Simulation summary

* TiNiAl2 (space group P4/mmm, no. 123): LDA volume 13.3 Å³/atom
* chalcopyrite-type zinc silicon diphosphide: GGA-PBEsol lowest optical phonon at the zone centre (negative if imaginary) 100.2 cm⁻¹
* MgIrP (space group P-6m2, no. 187): TM volume 16.1 Å³/atom
* CuY3N (space group Pm-3m, no. 221): LDA energy of formation -0.78 eV/atom
* MnFe2Ni (space group P4/mmm), at 2.5 GPa: HSEsol (remark: without LO-TO splitting) top optical phonon 309 cm-1
* Y2AsSe (space group Pmmn, no. 59): r²SCAN bulk modulus 81 GPa
* NbTaSi (space group I4/mmm, no. 139): PET-OMat-S (machine-learned potential) volume 16.9 Å³/atom
* Pt5AuIn2 (space group I4/mmm, no. 139): GGA-PBEsol bulk modulus 215 GPa
* Lu4C2SbAs (space group P-6m2, no. 187): MS-PBEl density of states within about 0.2 eV of the Fermi level 0.269 states/eV per atom
* Hg3Zn4Te7 (space group I-4m2, no. 119): Stillinger-Weber (force field) elastic constant C44 18.68 GPa, Poisson's ratio (Hill average) 0.340, longitudinal speed of sound in a polycrystal 3.215 km/s, transverse speed of sound in a polycrystal 1.584 km/s, elastic Debye temperature 169.4 K
* BaSr3Co2Pd2N2 (space group Fmmm, no. 69): SG4 (remark: doubtful: the cell and its end members may not have kept one structure) energy of mixing from Sr2CoPdN and Ba2CoPdN in the P4/mmm structure 7.509 meV/atom
* Zn2InSb2 (space group P-3m1, no. 164): HSE theoretical band gap 0.00 eV
* Ti2TaSn (space group Cmcm, no. 63): PET-OMat-S (machine-learned potential) shear modulus (Hill average) 59.22 GPa, Young's modulus (Hill average) 154.3 GPa, Poisson's ratio (Hill average) 0.303, longitudinal speed of sound in a polycrystal 4.808 km/s, transverse speed of sound in a polycrystal 2.555 km/s, elastic Debye temperature 323.8 K
* SrSeO4 (space group I41/a), -0.75% biaxial strain in the (001) plane: PET-MAD-S 1.6 (machine-learned potential) volume 13.8 Å³/atom; vs measured: unstrained SrSeO4 (P21/c): volume = 14.52 Å³/atom (diffraction)
* Ru2Co3Ag (space group P4/mmm, no. 123): r²SCAN-L net moment 0.78 μB/atom
* Y3NbO7 (space group Cmcm): SevenNet-l3i5 (machine-learned potential) bulk modulus 138 GPa
* AlGa3N2As2 (space group P3m1, no. 156): r²SCAN density 5.151 g/cm³, mean distance to the nearest neighbour 2.112 Å, lattice constant a 3.596 Å, lattice constant c 11.92 Å, mean distance from the Al site to its 4 nearest neighbours 2.351 Å
* Ba2TiTaO6 (space group Fm-3m, no. 225): r²SCAN lattice constant a 8.100 Å, density 7.493 g/cm³, mean distance to the nearest neighbour 2.189 Å
* H4PbNCl3 (space group R3, no. 146), pressurized to 12 GPa: evGW0@r²SCAN theoretical band gap 5.23 eV
* KNaI2Cl4 (space group P-1, no. 2): GGA-PBEsol transverse speed of sound in a polycrystal 1.166 km/s, elastic Debye temperature 120.6 K
* sellaite (magnesium difluoride): HSE theoretical band gap 9.45 eV; vs measured: band gap = 12.4 eV (reflectance)
* Ca5VO6 (space group C2/m, no. 12), ε_[010] = -2%, uniaxial: MACE-MPA-0 (machine-learned potential) (remark: not the ground state) energy relative to the unstrained cell 3.086 meV/atom, uniaxial stress, positive in tension -3.677 GPa
* WAlO4 (space group C2/m): HSE lattice constant a 9.096 Å, lattice constant b 5.707 Å, lattice constant c 4.553 Å, density 7.730 g/cm³, mean distance to the nearest neighbour 1.897 Å, β of the conventional cell 92.38 °; vs measured: a = 9.069, b = 5.705, c = 4.541 Å (X-ray diffraction, on the paper's own axes), density = 7.69 g/cm³ (single crystal)
* TiRuRhMg (space group F-43m): HSE (remark: doubtful: it includes the strain energy of another functional's geometry) energy of formation -0.73 eV/atom